Computed values

crystal  symmetry  case  functional  result  observed
antiperovskite La3InC  -  -  GGA-PBE  VRH Poisson's ratio 0.227; polycrystalline longitudinal elastic wave velocity vl 4.125 km/s; transverse sound velocity vt of the polycrystalline aggregate 2.451 km/s; ΘD (elastic) 263.1 K  -
Al4Sb3P  P-43m  -  r²SCAN+D3(BJ)  VRH Poisson's ratio 0.263; empirical Vickers hardness estimate 5.495 GPa; polycrystalline longitudinal elastic wave velocity vl 5.365 km/s; transverse sound velocity vt of the polycrystalline aggregate 3.044 km/s; ΘD (elastic) 337.4 K  -
AgNbO3  Fd-3m  -  r²SCAN  VRH Poisson's ratio 0.304; polycrystalline longitudinal elastic wave velocity vl 6.044 km/s; transverse sound velocity vt of the polycrystalline aggregate 3.205 km/s; ΘD (elastic) 441.2 K  -
AuCu3-type YIn3  Pm-3m  -  GGA-PBEsol  VRH Poisson's ratio 0.294; polycrystalline longitudinal elastic wave velocity vl 3.723 km/s; transverse sound velocity vt of the polycrystalline aggregate 2.010 km/s; ΘD (elastic) 232.0 K  -
LaB6  Pm-3m  in the CaB6 lattice  GGA-PBE  VRH Poisson's ratio 0.203; polycrystalline longitudinal elastic wave velocity vl 8.621 km/s; transverse sound velocity vt of the polycrystalline aggregate 5.261 km/s; ΘD (elastic) 797.7 K  unstrained LaB6 (Pm-3m): Poisson's ratio 0.2, Debye temperature 885 K
Ge  -  -  r²SCAN  VRH Poisson's ratio 0.200; empirical Vickers hardness estimate 8.302 GPa; polycrystalline longitudinal elastic wave velocity vl 5.278 km/s; transverse sound velocity vt of the polycrystalline aggregate 3.231 km/s; ΘD (elastic) 374.0 K  Poisson's ratio 0.278 (cubic), microindentation hardness 800 kgf/mm² (single crystal), longitudinal speed of sound 5.32 km/s, transverse speed of sound 3.1 km/s (293 K), Debye temperature 374 K (diamond, 300 K)
AlN  F-43m  -  GGA-PBEsol  VRH Poisson's ratio 0.253; empirical Vickers hardness estimate 17.94 GPa; polycrystalline longitudinal elastic wave velocity vl 10.51 km/s; transverse sound velocity vt of the polycrystalline aggregate 6.050 km/s; ΘD (elastic) 913.9 K  AlN (P63mc): Poisson's ratio 0.237 (ceramic), Knoop hardness 1200 kgf/mm², or 11.77 GPa (ceramic, 100 g load), longitudinal speed of sound 10.72 km/s (ceramic, hot pressed, 1% porosity), transverse speed of sound 6.4 km/s (from the single-crystal elastic constants); AlN (wurtzite, P63mc): Debye temperature 1150 K
rock-salt ScN  -  -  rev-vdW-DF2  VRH Poisson's ratio 0.187; polycrystalline longitudinal elastic wave velocity vl 9.945 km/s; transverse sound velocity vt of the polycrystalline aggregate 6.170 km/s; ΘD (elastic) 901.5 K  Debye temperature 721 K
NbMo  Pm-3m  -  AM05  VRH Poisson's ratio 0.330; polycrystalline longitudinal elastic wave velocity vl 6.053 km/s; transverse sound velocity vt of the polycrystalline aggregate 3.051 km/s; ΘD (elastic) 402.3 K  Nb0.5Mo0.5 (alloy, bcc, Im-3m): Debye temperature 380 K (calorimetric)
InSb  F-43m  on the lattice of GaSb  LDA  VRH Poisson's ratio 0.422; polycrystalline longitudinal elastic wave velocity vl 4.308 km/s; transverse sound velocity vt of the polycrystalline aggregate 1.583 km/s; ΘD (elastic) 176.7 K  unstrained InSb (F-43m): Poisson's ratio 0.298 (isotropic average of measured elastic constants), longitudinal speed of sound 3.4 km/s, transverse speed of sound 1.91 km/s (293 K); unstrained InSb (zincblende, F-43m): Debye temperature 200 K (from elastic constants)
Na3NbS4  P-43m  -  GGA-PBEsol  VRH Poisson's ratio 0.340  -
rock-salt InN  Fm-3m  on the lattice of ScN  GGA-PBE  VRH Poisson's ratio 0.289; polycrystalline longitudinal elastic wave velocity vl 7.067 km/s; transverse sound velocity vt of the polycrystalline aggregate 3.851 km/s; ΘD (elastic) 567.6 K  unstrained InN (P63mc): Debye temperature 660 K (298 K)
KHgCl3  Pm-3m  -  vdW-DF-cx  VRH Poisson's ratio 0.364; polycrystalline longitudinal elastic wave velocity vl 3.895 km/s; transverse sound velocity vt of the polycrystalline aggregate 1.802 km/s; ΘD (elastic) 198.6 K  -
MgCr2O4  Fd-3m  in the MgTi2O4 lattice  GGA-PBEsol  VRH Poisson's ratio 0.297; polycrystalline longitudinal elastic wave velocity vl 7.770 km/s; transverse sound velocity vt of the polycrystalline aggregate 4.176 km/s; ΘD (elastic) 630.1 K  -
KBiSn2O6  Fm-3m  -  GGA-PBE  VRH Poisson's ratio 0.268; polycrystalline longitudinal elastic wave velocity vl 5.985 km/s; transverse sound velocity vt of the polycrystalline aggregate 3.370 km/s; ΘD (elastic) 466.3 K  -
L12 Au3Pd  Pm-3m  -  GGA-PBEsol  VRH Poisson's ratio 0.424; polycrystalline longitudinal elastic wave velocity vl 3.527 km/s; transverse sound velocity vt of the polycrystalline aggregate 1.279 km/s; ΘD (elastic) 169.6 K  -
C  Fd-3m  -  GGA-PBE  VRH Poisson's ratio 0.074; empirical Vickers hardness estimate 78.32 GPa; polycrystalline longitudinal elastic wave velocity vl 17.95 km/s; transverse sound velocity vt of the polycrystalline aggregate 12.18 km/s; ΘD (elastic) 2213 K  Poisson's ratio 0.07 (diamond, indenter), Knoop hardness 7000 kgf/mm² (diamond, natural), longitudinal speed of sound 17.5 km/s (diamond), transverse speed of sound 12.304 km/s (cubic, 0 K), Debye temperature 2200 K (diamond, approximate value)
GaSb  -  -  r²SCAN  VRH Poisson's ratio 0.247; empirical Vickers hardness estimate 4.811 GPa; polycrystalline longitudinal elastic wave velocity vl 4.150 km/s; transverse sound velocity vt of the polycrystalline aggregate 2.405 km/s; ΘD (elastic) 259.1 K  Poisson's ratio 0.248 (isotropic average of measured elastic constants), microindentation hardness 469 kgf/mm², longitudinal speed of sound 4.26 km/s (298 K), transverse speed of sound 2.52 km/s, Debye temperature 265 K
Cs2NaYCl6  Fm-3m  -  GGA-PBEsol  VRH Poisson's ratio 0.269; polycrystalline longitudinal elastic wave velocity vl 3.375 km/s; transverse sound velocity vt of the polycrystalline aggregate 1.898 km/s; ΘD (elastic) 202.1 K  -
Ba2ZrPbO6  Fm-3m  -  optB88-vdW  VRH Poisson's ratio 0.251; polycrystalline longitudinal elastic wave velocity vl 5.815 km/s; transverse sound velocity vt of the polycrystalline aggregate 3.354 km/s; ΘD (elastic) 442.4 K  -
MgS  Fm-3m  in the MgSe lattice  GGA-PBEsol  VRH Poisson's ratio 0.174; polycrystalline longitudinal elastic wave velocity vl 6.021 km/s; transverse sound velocity vt of the polycrystalline aggregate 3.782 km/s; ΘD (elastic) 454.9 K  -
NaCl-type CdS  -  -  GGA-PBE  VRH Poisson's ratio 0.293; polycrystalline longitudinal elastic wave velocity vl 4.549 km/s; transverse sound velocity vt of the polycrystalline aggregate 2.459 km/s; ΘD (elastic) 296.8 K  CdS (P63mc): Poisson's ratio 0.364 (isotropic average of measured elastic constants), transverse speed of sound 1.8 km/s (300 K); CdS (hexagonal, point group 6mm, P63mc): longitudinal speed of sound 4500 m/s (single crystal, extensional mode); CdS (wurtzite, P63mc): Debye temperature 215 K (calorimetric, low-temperature limit)
La3Mg  Pm-3m  -  GGA-PBEsol  VRH Poisson's ratio 0.247; polycrystalline longitudinal elastic wave velocity vl 3.243 km/s; transverse sound velocity vt of the polycrystalline aggregate 1.879 km/s; ΘD (elastic) 196.2 K  -
ZrPtSi  F-43m  -  GGA-PBE  VRH Poisson's ratio 0.321; polycrystalline longitudinal elastic wave velocity vl 5.127 km/s; transverse sound velocity vt of the polycrystalline aggregate 2.634 km/s; ΘD (elastic) 328.2 K  -